Calculated properties

- antiperovskite Ti$_3$AlC: optB88-vdW (remark: without LO-TO splitting) ω$_{max}$(Γ) 685 cm^-1
- HfZrSnSe6 (space group P312), -0.5% biaxial strain in the (0001) plane: PET-OMat-S+D3(BJ) (machine-learned potential) (remark: without LO-TO splitting) ω$_{max}$(Γ) 238 cm^-1
- orthorhombic In$_5$N$_2$As$_3$ (space group Imm2, #44): PBEsol (remark: without LO-TO splitting) ω$_{max}$(Γ) 525 cm^-1
- cubic titanium disulfide (space group Fd$\bar{3}$m, #227), [110]–[001] shear strain: +2.25%: PBEsol (remark: without LO-TO splitting) ω$_{max}$(Γ) 380 cm^-1
- MgZn2AsClI2 (space group Pm, No. 6): PET-MAD-S 1.6 (machine-learned potential) (remark: without LO-TO splitting) ω$_{max}$(Γ) 313 cm^-1
- tetragonal Sc$_4$RuCo (space group I422, #97): HSE06 (remark: without LO-TO splitting) ω$_{max}$(Γ) 263 cm^-1
- orthorhombic Ba$_2$SrO$_3$ (space group Immm, #71), uniaxial strain ∥ [010]: -3%: PBEsol (remark: without LO-TO splitting) ω$_{max}$(Γ) 306 cm^-1
- TiV2 (space group Cmmm): r2SCAN (remark: without LO-TO splitting) ω$_{max}$(Γ) 280 cm^-1
- α-V2O5 (space group Pmmn): r2SCAN (remark: without LO-TO splitting) ω$_{max}$(Γ) 1055 cm^-1 [measured: highest zone-centre phonon = 992 cm⁻¹ (Raman spectroscopy)]
- tetragonal YNi$_2$Si$_2$ (space group I4/mmm, #139), under biaxial strain of -1% in the (110) plane: HSE06 (remark: without LO-TO splitting) ω$_{max}$(Γ) 399 cm^-1
- hexagonal SiO$_2$ (silica) (space group P6$_3$22, #182), uniaxial strain ∥ [0001]: +0.8%: Vashishta (force field) (remark: without LO-TO splitting) ω$_{max}$(Γ) 579 cm^-1 [measured: unstrained SiO2 (rutile (stishovite), P42/mnm): highest zone-centre phonon = 967 cm⁻¹ (Raman scattering)]
- NiCu4 (space group I4/m), on the lattice of TiCu4: r2SCAN (remark: without LO-TO splitting) ω$_{max}$(Γ) 197 cm^-1
- Zn2Ni3In (space group R-3m): PET-OMat-S (machine-learned potential) (remark: without LO-TO splitting) ω$_{max}$(Γ) 342 cm^-1
- tetragonal Zr$_2$ZnIn (space group I4/mmm, #139): MACE-MPA-0 (machine-learned potential) (remark: without LO-TO splitting) ω$_{max}$(Γ) 184 cm^-1
- hexagonal diamond silicon (space group P6$_3$/mmc, #194): EDIP (force field) (remark: without LO-TO splitting) ω$_{max}$(Γ) 624 cm^-1 [measured: highest zone-centre phonon = 516 cm⁻¹ (4-layer polytype, powder, Raman at room temperature)]
- monoclinic Li$_2$SnGeSe$_3$S (space group Cm, #8), +1.6% biaxial strain in (100), no Poisson relaxation: r2SCAN (remark: without LO-TO splitting) ω$_{max}$(Γ) 346 cm^-1
- orthorhombic Mg$_2$Hg$_2$STe$_3$ (space group Pmm2, #25): PBEsol0+SOC (remark: without LO-TO splitting) ω$_{max}$(Γ) 346 cm^-1
- rhombohedral Hg$_4$Zn$_3$Se$_2$Te$_5$ (space group R3m, #160), under biaxial strain of +1.6% in the (11$\bar{2}$0) plane: r2SCAN (remark: without LO-TO splitting) ω$_{max}$(Γ) 206 cm^-1
- monoclinic SnPtS$_3$Se (space group Cm, #8), uniaxial strain ∥ [001]: +3%: rVV10 (remark: without LO-TO splitting) ω$_{max}$(Γ) 299 cm^-1
- monoclinic TeSe$_2$ (space group C2/m, #12), uniaxial strain ∥ [001]: +1%: optB88-vdW (remark: without LO-TO splitting) ω$_{max}$(Γ) 175 cm^-1
- Sr2K2NiO2S2 (space group I4/mmm), on the lattice of Sr2K2NiO2Se2: r2SCAN (remark: without LO-TO splitting) ω$_{max}$(Γ) 373 cm^-1
- hexagonal FeGa$_2$Si (space group P6$_3$/mmc, #194): PET-OMat-S (machine-learned potential) (remark: without LO-TO splitting) ω$_{max}$(Γ) 365 cm^-1
- trigonal AuPbBi (space group P3m1, #156), constrained to the AuSnBi lattice: r2SCAN (remark: without LO-TO splitting) ω$_{max}$(Γ) 123 cm^-1
- monoclinic WMoSiGe$_3$ (space group Cm, #8), uniaxial [100] strain of +1%, laterally clamped: r2SCAN (remark: without LO-TO splitting) ω$_{max}$(Γ) 344 cm^-1